Computed values

| Compound | Symmetry | Case | expt. | Functional | Result |
|---|---|---|---|---|---|
| thorium cobalt boride (ThCo₂B₂) | I4/mmm | - | - | r²SCAN | formation enthalpy -0.48 eV atom⁻¹ |
| Sr₄I₅F₃ | P6̄2m | - | - | r²SCAN | total (electronic + ionic) dielectric constant 11.8 |
| rhodium iridium boride (RhIr₃B) | P3m1 | - | - | r²SCAN | net magnetic moment μ 0.00 μB per atom |
| LuPd2Sn | Fm-3m | - | - | r²SCAN | hyperbolic bandwidth 0.00 eV; CIE 1976 a,b chroma 26; L* colour parameter 81; a* -7; b* 25; lowest principal plasma energy 4.89 eV |
| intermetallic CaIn₅Sn₂ | I4/mmm | - | - | PBE | formation enthalpy -0.15 eV atom⁻¹ |
| chalcopyrite CdSiP₂ | - | share: 18 | band gap 2.2 eV | PBE0 with 18% exact exchange | energy gap Eg from PBE0 with a mixing parameter of 18% 2.26 eV |
| WTcP2 | P-6m2 | - | - | r²SCAN | theoretical density 10.05 g cm⁻³; energy relative to competing phases 50 meV atom⁻¹; cohesive energy (E_coh) 5.73 eV atom⁻¹; density of states at the Fermi level 0.39 per eV per atom |
| TlCdF3 | Pm-3m | - | - | DD-r2SCANH with spin-orbit coupling | DD-r2SCANH minimum direct gap minus fundamental gap 0.05 eV |
| magnesium indium tin phosphide (MgIn₂SnP₄) | I4̄2m | - | - | G0W0 from r2SCAN (with r2SCAN's spin-orbit coupling added) | calculated minimum direct band gap (G0W0+SOC) 1.88 eV; calculated energy of the minimum direct gap above Eg in G₀W₀ with SO coupling 0.00 eV |
| strontium cobalt molybdenum oxide (Sr₂CoMoO₆) | P1̄ | - | - | r2SCAN+U | average volume per atom 12.4 Å³/atom |
| lead tin fluoride (Pb₂SnF₆) | Cmcm | - | - | r2SCAN+rVV10 | net magnetic moment μ 0.00 μB per atom |
| lithium magnesium antimonide (LiMgSb) | Pnma | - | - | a fit to the RPA's screening (on r2SCAN's bands) | screening wave vector 1.09 Å⁻¹ |
| cesium sodium antimonide (CsNa₂Sb) | Fm3̄m | - | - | HSE06 | calculated smallest direct band-gap energy Eg,dir 1.47 eV |
| barium lutetium tantalum oxide (Ba₂LuTaO₆) | Fm3̄m | - | - | r²SCAN | net magnetic moment μ 0.00 μB per atom |
| SrVSbO6 | P312 | - | - | r²SCAN | net magnetic moment μ 0.00 μB per atom |
| potassium protactinium niobium oxide (K₂PaNbO₆) | Fm3̄m | - | - | r2SCAN+rVV10 | theoretical density 5.72 g cm⁻³; energy relative to competing phases 9 meV atom⁻¹; cohesive energy (E_coh) 6.33 eV atom⁻¹ |